Computed values

cubic Sc3In by DFT-r2SCAN => volume 23.2 Å³ per atom; vs expt.: Sc3In (P63/mmc): volume 23.13 Å³/atom (diffraction)
Si3B18As8S (space group No. 150) by r2SCAN+rVV10 => shear modulus 46 GPa, Young's modulus 111 GPa
Ni7In2Si8O26 (space group P-1) by r2SCAN+U => formation energy -2.32 eV per atom
CaTi2Ga4 (space group No. 139) by DFT-PBE => magnetic moment 0.00 μB per atom
KBiPtHfO6 (space group No. 146) by r2SCAN+rVV10 => volume 12.9 Å³ per atom
ZnNiF5 (space group No. 5) by r2SCAN+U => density 4.70 g/cm³, energy above competing phases 46 meV/atom
NaFeO2 (space group P41212) by DFT-PBE => density 3.25 g/cm³, energy above competing phases 8 meV/atom, cohesive energy 4.58 eV/atom; vs expt.: NaFeO2 (phase not stated): density 4.05 g/cm³
K3TbF6 (space group No. 14) by DFT-PBE => density 3.29 g/cm³, energy above competing phases 3 meV/atom
FeRh2O6 (space group No. 136), element: Li by r2SCAN+U => mean voltage of filling it with Li 2.98 V, capacity on filling it with Li 144 mAh/g
KTaB2O6 (space group No. 9) by DFT-HSE06 => volume 13.7 Å³ per atom
MgNiRh2B (space group P2/m) by DFT-r2SCAN => volume 12.2 Å³ per atom
bismuth iodide (space group No. 62) by r2SCAN+D4 => formation energy -0.43 eV per atom; vs expt.: BiI3 (AsI3 type, R-3): formation enthalpy -36 kcal/mol (298 K)